Crystal  Symmetry  Case  Theory  Remark  Result  observed
intermetallic AuGa  I4₁/amd  -  r²SCAN-L  -  near-Fermi-level density of states (DOS, window half-width ≈ 0.2 eV) 0.435 states/eV per atom; average Fermi velocity 7.555 10⁵ m/s  -
ordered CdSe₀.₂₅Te₀.₇₅  Pmm2  -  DD-RSH-CAM+SOC  -  computed lowest direct bandgap 1.404 eV  -
Sc₂InN₃ (scandium indium nitride)  I4/mmm  +2.25% biaxial strain in the (001) plane, other dimensions held  r2SCAN meta-GGA  -  energy difference ΔE with respect to the unstrained lattice 15.96 meV/atom; mean in-plane stress (negative in compression) 9.405 GPa  -
tetragonal lead titanate  P4mm  +3% biaxial strain in the (100) plane  r2SCAN meta-GGA  -  energy difference ΔE with respect to the unstrained lattice 9.049 meV/atom; mean in-plane stress (negative in compression) 3.439 GPa  -
Cu₃N (copper nitride)  Pm3̄m  -  PBEsol+U  -  volume per atom 13.2 A^3/atom  volume 13.87 Å³/atom (diffraction)
half-Heusler ZrNiGe  F4̄3m  +3% biaxial strain in the (001) plane  PET-OMat-S (machine-learned potential)  -  energy difference ΔE with respect to the unstrained lattice 24.40 meV/atom; mean in-plane stress (negative in compression) 7.282 GPa  -
intermetallic MgNbNi₂  P4/mmm  -  AM05  -  volume per atom 13.8 A^3/atom  -
intermetallic Ti₂Ni₃  C2/m  -  SOGGA11  -  volume per atom 13.7 A^3/atom  -
CaO2  C2/c  -  HSE06 hybrid DFT  -  computed band-gap energy 5.19 eV  -
La₃As₂Bi  P3̄m1  on the lattice of Y3As2Bi  GGA-PBEsol  -  lowest zone-center optical phonon frequency (negative if imaginary) 92.83 cm-1  -
ordered In₀.₇₅Ga₀.₂₅Sb  P4̄m2  -  vdW-DF2  -  GH 15.73 GPa; E_Hill 39.91 GPa; stiffness matrix element C11 51.86 GPa; stiffness matrix element C12 12.68 GPa; stiffness matrix element C13 21.45 GPa; stiffness matrix element C33 43.80 GPa  -
Ti2NbSi2  P4/mbm  -  HSE06 hybrid DFT  -  volume per atom 15.2 A^3/atom  -
Ga2Al2P3As  P3m1  -  GGA-PBEsol  -  lowest zone-center optical phonon frequency (negative if imaginary) 54.47 cm-1  -
Si₂CN₄  Aea2  +0.5% biaxial strain in the (001) plane  r2SCAN meta-GGA  without LO-TO splitting  maximum zone-center phonon frequency (no LO-TO splitting) 2319 cm-1  -
CaTlSCl  R3m  -  r²SCAN+rVV10  -  volume per atom 27.5 A^3/atom  -
KLiS (potassium lithium sulfide)  P4/nmm  on the lattice of RbLiS  GGA-PBEsol  doubtful  orientationally averaged effective hole mass (harmonic average) 1.177 m_e  -